At the PET-OMat-S+D3(BJ) (machine-learned potential) level, RhAgRb2Cl6(11-20) in #164 (10.4 Å film) shows a surface energy of 0.27 J/m^2.

According to r²SCAN+rVV10, NiSrTeO6(11-20) in #149 (10.0 Å film) (remark: doubtful: the cells may be in different spin or electronic states, so their differences needn't come from the stated change) has an E_vac − E_CBM of 5.86 eV.

According to HSE06, a neutral oxygen vacancy (site 3 of 3) in double perovskite PtNiLa2O6 (40-atom cell) has a calculated widest band gap in the vicinity of the Fermi level of 2.583 eV, a calculated E_LUMO − E_HOMO of 2.583 eV, a net spin magnetisation per cell of 8 Bohr magnetons and a maximum local spin moment of 1.718 Bohr magnetons.

At the PET-OMat-S (machine-learned potential) level, NiPtFe2(10-10) in #166 (6.0 Å film) shows a surface energy of 2.11 J/m^2.

According to PBEsol, a lead dopant on an indium site (4-fold site) in In2Pt2Sr in #2 (1 in 12) has a ΔE_sub of 0.46 eV.

According to LDA, PtRhW(110) in #107 (3.9 Å film) has a work function of 5.05 eV.

According to PBEsol, HgAg2GeS2Te2 in #42 has a density of states within about 0.2 eV of the Fermi energy of 0.099 states/eV per atom.

At the HSE06 level, SnGe4SSe4 in #160 shows a calculated direct band gap of 0.656 eV.

According to PET-MAD-S 1.6 (machine-learned potential), Hf4CN3 in #164 has a volume per atom of 11.8 Å³ per atom.

At the MACE-MPA-0 (machine-learned potential) level, Zn5ScMg4 in #123 shows a c44 of 39.87 GPa, a polycrystalline Poisson's ratio ν (Hill average) of 0.301, a longitudinal acoustic velocity (polycrystalline average) of 4.149 km/s, a vt (polycrystal) of 2.213 km/s and a Debye temperature derived from elastic moduli of 281.2 K.

At the HSE06 level, Sn2InAu8 in #12 (remark: doubtful: it includes the strain energy of another functional's geometry) shows a ΔEf of -0.05 eV atom⁻¹.

According to PET-OMat-S (machine-learned potential), Al8Ni2Pt3AgIr2 in #38 (remark: doubtful: it relaxed to a cell whose proportions differ from the given one's by over 8%) has a Hill shear modulus of 48.37 GPa, a VRH Young's modulus of 131.8 GPa, a highest zone-center phonon frequency of the computed cell of 393.0 1/cm, a ΔE_mix vs. I4mm IrPt2NiAl4 and I4mm IrAg2NiAl4 of 11.56 meV per atom, a polycrystalline Poisson's ratio ν (Hill average) of 0.362 and a longitudinal acoustic velocity (polycrystalline average) of 4.652 km/s.

At the DD-RSH-CAM level, a bismuth dopant on a silicon site in chalcopyrite-type zinc silicon diphosphide (1 in 8) shows a calculated widest band gap in the vicinity of the Fermi level of 0.615 eV and a calculated E_LUMO − E_HOMO of 0.000 eV. Measurements on undoped ZnSiP2 (I-42d) find a band gap of 2.07 eV (experimental pseudodirect gap quoted from Landolt-Börnstein).

At the HSE06+D3(BJ) level, TaHfS2Te2 in #156 shows a density of states within about 0.4 eV of the Fermi energy of 0.368 states/eV per atom.

According to MS-B86bl, trimanganese dinitride in #167 has a density of states within about 0.2 eV of the Fermi energy of 0.871 states/eV per atom, a spin polarization ratio near the Fermi energy of 37.50 % and a maximum local spin moment of 2.804 Bohr magnetons. Experiment gives Mn3N2 (I4/mmm) an ordered moment of 3.4 μB (for Mn, 11 K, neutron powder diffraction).

According to r²SCAN, CaPdAuGa2 in P4/nmm has a density of states within about 0.2 eV of the Fermi energy of 0.435 states/eV per atom.

At the PET-OMAD-S (machine-learned potential) level, a neutral sulfur vacancy in diindium sulfide in #166 (24-atom cell, In-rich) shows a defect formation enthalpy ΔHf of 0.54 eV.

At the HISS level, a phosphorus dopant on a selenium site (site 2 of 2) in Zr3S3Se2Te in #156 (25% P) shows a density of states within about 0.4 eV of the Fermi energy of 0.127 states/eV per atom.

At the r²SCAN level, neutral antisite zirconium on the hafnium sublattice (site 1 of 3) in ZrHfCN in #156 (36-atom cell) shows a density of states within about 0.4 eV of the Fermi energy of 0.218 states/eV per atom.

According to PBEsol, a neutral Ba vacancy (site 2 of 2) in Ba3CaSn2O9 in P-3m1 (30-atom cell) has a density of states within about 0.4 eV of the Fermi energy of 0.984 states/eV per atom.

At the GAM level, Ge substituting for Si in La2AlSi in Pmc21 (1 in 8) shows a density of states within about 0.4 eV of the Fermi energy of 1.062 states/eV per atom.

According to SOGGA, Al3Cu2CoZrHf2(110) in #38 (7.5 Å film) has a work function of 3.91 eV.

According to HSE06, a platinum dopant on a copper site in Al4CuCo3 in #10 (1 in 4) has a density of states within about 0.4 eV of the Fermi energy of 0.277 states/eV per atom.

According to HSE06, Al3InB4As8 in #8 has a density of states within about 0.4 eV of the Fermi energy of 0.033 states/eV per atom.

At the HSE06 level, Ta7NbN8 in P-6m2 shows a ΔEf of -1.21 eV atom⁻¹.

At the r²SCAN level, PdCaGe(010) in #14 (11.4 Å film) shows a density of states within about 0.2 eV of the Fermi energy of 0.455 states/eV per atom.

At the r²SCAN+rVV10 level, Ni3Ti2(001) in #63 (8.5 Å film) shows a density of states within about 0.2 eV of the Fermi energy of 0.774 states/eV per atom.

At the BLYP level, Co6CaSb4 in #187 shows a density of states within about 0.4 eV of the Fermi energy of 0.924 states/eV per atom, a spin polarization ratio near the Fermi energy of -15.63 % and a maximum local spin moment of 0.476 Bohr magnetons.

According to vdW-DF-cx, a ruthenium dopant on a nickel site in Ni2Co7Hf3 in #12 (1 in 6) has a density of states within about 0.4 eV of the Fermi energy of 1.317 states/eV per atom, a spin polarization ratio near the Fermi energy of -24.03 %, a net spin magnetisation per cell of 14.74 Bohr magnetons and a maximum local spin moment of 0.818 Bohr magnetons.

At the BEEF-vdW level, Y3La2(0001) in #166 (14.5 Å film) shows a density of states within about 0.2 eV of the Fermi energy of 2.068 states/eV per atom.

At the r²SCAN+SOC level, Ag substituting for In in Hf6RuIn2 in P-62m (1 in 6) (remark: doubtful: it includes the strain energy of another functional's geometry) shows a ΔE_sub of 1.24 eV.

According to HSE06, a neutral Ag vacancy (10-fold site) in Ag6ZnSn2 in Immm (27-atom cell, from the pure elements) (remark: doubtful: it includes the strain energy of another functional's geometry) has a defect formation enthalpy ΔHf of 0.67 eV.